{"compound": "AuCu₂Sn", "space_group": "Amm2", "system": "(001) in-plane biaxial strain of +0.5%", "method": "DFT-PBE", "near-Fermi-level density of states (DOS, window half-width ≈ 0.2 eV) [states/eV per atom]": 0.289, "energy relative to the unstrained structure [meV per atom]": -0.048, "mean in-plane stress (negative in compression) [GPa]": 0.211}
{"compound": "VBO₃", "space_group": "R3̄c", "system": "fixed CrBO₃ cell", "method": "DFT-PBE", "near-Fermi-level density of states (DOS, window half-width ≈ 0.2 eV) [states/eV per atom]": 0.335, "spin polarisation near the Fermi level [%]": 100, "largest single-site spin moment (m_max) [μB]": 2.171}
{"compound": "WMo₂", "space_group": "Fmmm", "method": "DFT-r2SCAN", "near-Fermi-level density of states (DOS, window half-width ≈ 0.2 eV) [states/eV per atom]": 0.490, "⟨v_F⟩ [10⁵ m/s]": 8.011}
{"compound": "PdNi3GeSi3", "space_group": "Pm", "system": "+2% uniaxial strain along [010]", "method": "r2SCAN+rVV10", "near-Fermi-level density of states (DOS, window half-width ≈ 0.2 eV) [states/eV per atom]": 0.305}
{"compound": "ordered Ge₀.₅Si₂Sn₀.₅C₂", "space_group": "Imm2", "system": "(001) in-plane biaxial strain of -1%", "method": "DFT-r2SCAN", "near-Fermi-level density of states (DOS, window half-width ≈ 0.2 eV) [states/eV per atom]": 0.091}
{"compound": "Mo2CoS4", "space_group": "C2/m", "method": "GFN1-xTB (tight binding)", "near-Fermi-level density of states (DOS, window half-width ≈ 0.2 eV) [states/eV per atom]": 0.737}
{"compound": "Mn3Sn", "space_group": "I4/mmm", "system": "+2.4% biaxial strain in the (001) plane", "method": "DFT-PBE", "near-Fermi-level density of states (DOS, window half-width ≈ 0.2 eV) [states/eV per atom]": 0.617, "⟨v_F⟩ [10⁵ m/s]": 2.674, "spin polarisation near the Fermi level [%]": -65.15, "largest single-site spin moment (m_max) [μB]": 3.193, "experimental value": "unstrained Mn3Sn (P63/mmc): ordered moment 2.54 μB (single crystal, for Mn, single-crystal neutron diffraction at 300 K)"}
{"compound": "PtNiCu₂Al₄", "space_group": "Pmmm", "system": "(001) in-plane biaxial strain of +2%", "method": "DFT-PBE", "near-Fermi-level density of states (DOS, window half-width ≈ 0.2 eV) [states/eV per atom]": 0.242, "energy relative to the unstrained structure [meV per atom]": 3.632, "mean in-plane stress (negative in compression) [GPa]": 2.399}
{"compound": "KZnWNbO₆", "space_group": "F4̄3m", "method": "DFT-PBE", "near-Fermi-level density of states (DOS, window half-width ≈ 0.2 eV) [states/eV per atom]": 0.305}
{"compound": "Mn₂PtNi₅", "space_group": "P4/mmm", "method": "DFT-PBEsol", "near-Fermi-level density of states (DOS, window half-width ≈ 0.2 eV) [states/eV per atom]": 1.081, "spin polarisation near the Fermi level [%]": 13.11, "largest single-site spin moment (m_max) [μB]": 3.236}
{"compound": "HfWN₂", "space_group": "P6̄m2", "system": "(0001) in-plane biaxial strain of +4.5%", "method": "LAK", "near-Fermi-level density of states (DOS, window half-width ≈ 0.2 eV) [states/eV per atom]": 0.352, "⟨v_F⟩ [10⁵ m/s]": 3.474}
{"compound": "HfZr₂CN₂", "space_group": "P3m1", "method": "DFT-PBE", "near-Fermi-level density of states (DOS, window half-width ≈ 0.2 eV) [states/eV per atom]": 0.301}